DFT results

PET-OMAD-S (machine-learned potential) run on body-centered cubic Mo, at 5 GPa finished: polycrystalline P-wave velocity = 6.210 km/s, polycrystalline transverse sound velocity = 3.035 km/s, elastic Debye temperature θ_D = 411.1 K [experimental value: Mo (Im-3m) at ambient pressure: transverse speed of sound 3.35 km/s (polycrystal, 295 K); Mo (bcc, Im-3m) at ambient pressure: longitudinal speed of sound 6.37 km/s (at 2.25 MHz), Debye temperature 460 K]
PBEsol run on Na2Te (Fm-3m), -1% uniaxial strain along [001] finished: polycrystalline P-wave velocity = 3.429 km/s, polycrystalline transverse sound velocity = 1.935 km/s, elastic Debye temperature θ_D = 202.6 K
PBEsol run on Li3Sb (Fm-3m), -1.6% uniaxial strain along [110] finished: polycrystalline P-wave velocity = 4.564 km/s, polycrystalline transverse sound velocity = 2.851 km/s, elastic Debye temperature θ_D = 364.2 K
PBE run on B1 CdO finished: polycrystalline P-wave velocity = 4.944 km/s, polycrystalline transverse sound velocity = 2.409 km/s, elastic Debye temperature θ_D = 338.4 K [experimental value: Debye temperature 415 K (cubic)]
PET-OMAD-S (machine-learned potential) run on Mo₃Ag (Pm3̄m) finished: polycrystalline P-wave velocity = 5.623 km/s, polycrystalline transverse sound velocity = 2.740 km/s, elastic Debye temperature θ_D = 368.6 K
PET-OMAD-S (machine-learned potential) run on half-Heusler MgCuBi finished: polycrystalline P-wave velocity = 3.573 km/s, polycrystalline transverse sound velocity = 1.967 km/s, elastic Debye temperature θ_D = 236.0 K
PET-OMAD-S (machine-learned potential) run on KI (Fm-3m) finished: polycrystalline P-wave velocity = 2.464 km/s, polycrystalline transverse sound velocity = 1.300 km/s, elastic Debye temperature θ_D = 123.5 K [experimental value: longitudinal speed of sound 2.62 km/s (at 298 K), transverse speed of sound 1.371 km/s (NaCl structure, polycrystal, derived from elastic constants and density, VRH average), Debye temperature 132 K (cubic)]
PET-OMAD-S (machine-learned potential) run on cubic SrCl₂, at 0.5 GPa finished: polycrystalline P-wave velocity = 4.241 km/s, polycrystalline transverse sound velocity = 2.156 km/s, elastic Debye temperature θ_D = 239.5 K [experimental value: SrCl2 (fluorite, Fm-3m) at ambient pressure: longitudinal speed of sound 4.152 km/s (single crystal, 300 K, isotropic Hill average from single-crystal elastic constants, ultrasonic pulse), transverse speed of sound 2.178 km/s (300 K, Hill average from single-crystal constants, resonance), Debye temperature 238.4 K (300 K, from elastic constants, Hill average from single-crystal constants)]